Computed values

formula, symmetry, case, method, remark, ω_max(Γ) [cm^-1], experiment
4H diamond (C), -, -, GGA-PBEsol, without LO-TO splitting, 1316, "C (diamond, Fd-3m): highest zone-centre phonon = 1332 cm⁻¹ (single crystal, Raman)"
Pb2HfSnO6, P4/mmm, -, SevenNet-0 (machine-learned potential), without LO-TO splitting, 724, -
MgAl4HfN6, Cm, -, PET-OMAD-S (machine-learned potential), without LO-TO splitting, 746, -
TiWAl2Ru2, Imm2, -, MACE-MPA-0 (machine-learned potential), without LO-TO splitting, 433, -
BaS, Fm-3m, with the lattice vectors of PbS, GGA-PBEsol, without LO-TO splitting, 214, "unstrained BaS (NaCl type, Fm-3m): zone-centre TO phonon = 158 cm⁻¹"
ScBiFe2O6, R3, -, MACE-MPA-0 (machine-learned potential), not the ground state; without LO-TO splitting, 569, -
ordered MgS0.25Te0.75, P-4m2, -0.75% biaxial strain parallel to (001), optB88-vdW, without LO-TO splitting, 319, -
TiO2, P42/nmc, -, GGA-PBE, without LO-TO splitting, 633, "TiO2 (rutile, P42/mnm): highest zone-centre phonon = 826 cm⁻¹ (Raman)"
Th2SbO2I, P4mm, -, GGA-PBEsol, without LO-TO splitting, 397, -
HgZnS2, P3m1, -, GGA-PBEsol, without LO-TO splitting, 326, -
SmCa, P4/mmm, -, PET-OMat-S (machine-learned potential), without LO-TO splitting, 150, -
YTlBr4, Cmmm, [001] axis strained uniaxially by +2.25%, GGA-PBEsol, without LO-TO splitting, 195, -
zinc blende ZnS, -, "+3% biaxial strain in (001), no Poisson relaxation", PBE+D3, without LO-TO splitting, 256, "unstrained ZnS (F-43m): highest zone-centre phonon = 278 cm⁻¹ (at 16 K, by Raman scattering)"
Cu2GaBSi2, P-6m2, -, PET-OMAD-S (machine-learned potential), without LO-TO splitting, 492, -
BaSiO2S, P4/mmm, -, MACE-MPA-0 (machine-learned potential), without LO-TO splitting, 367, -
HgMnSeTe, P3m1, -, PW91+U, without LO-TO splitting, 177, -
RuSi2, Fm-3m, with the lattice vectors of CoSi2, GGA-PBE, without LO-TO splitting, 386, -
InBAsSb, R3m, -, GGA-PBE, without LO-TO splitting, 581, -
SiGe2N4, I-42d, -0.5% biaxial strain in the (001) plane, GGA-PBEsol, without LO-TO splitting, 896, -
InB2N3, P3m1, -, PET-OMat-S (machine-learned potential), without LO-TO splitting, 1228, -
ordered Cd0.5Hg0.5S, P3m1, -2.4% biaxial strain parallel to (10-10), Stillinger-Weber (force field), without LO-TO splitting, 380, -
CoPtCu2, Pmmm, -, SevenNet-0 (machine-learned potential), doubtful: it relaxed to a cell whose proportions differ from the given one's by over 8%; without LO-TO splitting, 222, -
fluorite-type ScH2, -, -, LDA, without LO-TO splitting, 1237, -
InGa2P3, P3m1, -2.4% biaxial strain parallel to (11-20), GGA-PBE, without LO-TO splitting, 376, -
ordered In0.6Al0.4As0.6P0.4, R3m, -, PET-OMat-S (machine-learned potential), without LO-TO splitting, 410, -
ordered GaTe0.5Se0.5, P-6m2, -, PBE+D3(BJ), without LO-TO splitting, 293, -
B2NAs, P-6m2, -, GFN1-xTB (tight binding), doubtful: it relaxed to a cell whose proportions differ from the given one's by over 8%; without LO-TO splitting, 1282, -
Ti3VSi8, Cm, -, PET-OMat-S (machine-learned potential), without LO-TO splitting, 452, -
LiLaCu4Ge4, P4mm, -, MACE-MPA-0 (machine-learned potential), without LO-TO splitting, 220, -
AlBO3, R-3c, on the lattice of CrBO3, GGA-PBEsol, without LO-TO splitting, 1186, -
ordered Hf0.25Ti0.75Si2, Amm2, -, PET-OMAD-S (machine-learned potential), without LO-TO splitting, 459, -
YNiBi, F-43m, with the lattice vectors of YPtBi, r²SCAN, doubtful: the smearing may have much effect on the result; without LO-TO splitting, 139, -